Simulation summary

Crystal  Symmetry  System  Method  Result  lab value
zinc-blende CdO  -  under 12 GPa pressure  DFT-HSE06  computed direct gap Eg,dir 1.003 eV  CdO (Fm-3m): smallest direct gap 2.22 eV (polycrystal, optical, degenerate n-type, annealed at 800 C, Burstein-shifted, photocurrent spectroscopy)
MgTe  P42/mnm  -  sX-LDA  computed direct gap Eg,dir 2.654 eV  MgTe (F-43m): band gap 3.6 eV
Fr2K2OCl2  I4/mmm  -  DFT-PBEsol  computed direct gap Eg,dir 1.073 eV  -
rhombohedral RbAg₂RhF₆  R3̄, rhombohedral  (112̄0) biaxial strain, ε = +0.8%  DFT-HSE06  computed direct gap Eg,dir 3.805 eV  -
monoclinic Ag₃AlGa₂O₆  C2/m, monoclinic  +2% [001] uniaxial strain  LDA (VWN)  computed direct gap Eg,dir 1.083 eV  -
trigonal Sc₂O₂S  P3̄m1, trigonal  -1.5% [0001] uniaxial strain  N12  computed direct gap Eg,dir 2.918 eV  -
HfTiS6  Pm  -  r2SCAN+D3(BJ)  computed direct gap Eg,dir 0.887 eV  -
tetragonal Al₄PAs₂Sb  I4̄2m, tetragonal  -  rMGGAC  computed direct gap Eg,dir 1.960 eV  -
KNaTl2I4  P2/m  -3% uniaxial strain along [100]  evGW@r2SCAN  computed direct gap Eg,dir 4.859 eV  -
cubic HfRu₂Ge  Fm3̄m, cubic  -  MS2  computed direct gap Eg,dir 0.249 eV  -
SrPbTi2SnO8  Cm  on the lattice of SrCaTi2SnO8  LAK  computed direct gap Eg,dir 2.508 eV  -
SrCaBi4O8  Cm  +2.4% biaxial strain in the (100) plane  optB88-vdW  computed direct gap Eg,dir 2.758 eV  -
monoclinic CdZn₂Te₃  Cc, monoclinic  -  DFT-HSE06  computed direct gap Eg,dir 1.955 eV  -
rhombohedral Rb₄HgSb₂  R3̄m, rhombohedral  -  DFT-HSE06  computed direct gap Eg,dir 1.401 eV  -
orthorhombic Mg₂GeO₄  Fddd, orthorhombic  -  HISS  computed direct gap Eg,dir 6.076 eV  Mg2GeO4 (spinel, Fd-3m): optical gap 5.1 eV (film, spectroscopic ellipsometry)
triclinic ZnAl₂SeTe₃  P1, triclinic  -  DFT (LDA)  computed direct gap Eg,dir 1.558 eV  -
rhombohedral BaMg₂P₂O₈  R3̄, rhombohedral  -  MGGAC  computed direct gap Eg,dir 6.934 eV  -
rhombohedral In₆WO₁₂  R3̄, rhombohedral  biaxially strained by +3% in the (0001) plane, cell otherwise fixed  B3LYP  computed direct gap Eg,dir 3.642 eV  -
hexagonal Al₅C₃N  P6₃mc, hexagonal  -  DFT-HSE06  computed direct gap Eg,dir 2.561 eV  -
trigonal NaRhSe₂  P3̄m1, trigonal  -  HSEsol  computed direct gap Eg,dir 1.763 eV  -
monoclinic W₂SeS₂Te  Cm, monoclinic  uniaxial ε_[001] = +1%, ε⊥ = 0  rVV10  computed direct gap Eg,dir 0.550 eV  -
antifluorite K₂S  -  -  GW (G0W0 from PBE)  computed direct gap Eg,dir 4.454 eV  -
rhombohedral Ca₂CuO₂Cl  R3̄m, rhombohedral  -  M06  computed direct gap Eg,dir 5.286 eV  -
orthorhombic In₃Ga₂P₃As₂  Imm2, orthorhombic  (001) biaxial strain, ε = -1%  HISS  computed direct gap Eg,dir 1.677 eV; strain energy per atom 1.791 meV/atom; average in-plane normal stress (+ tensile, − compressive) -1.214 GPa  -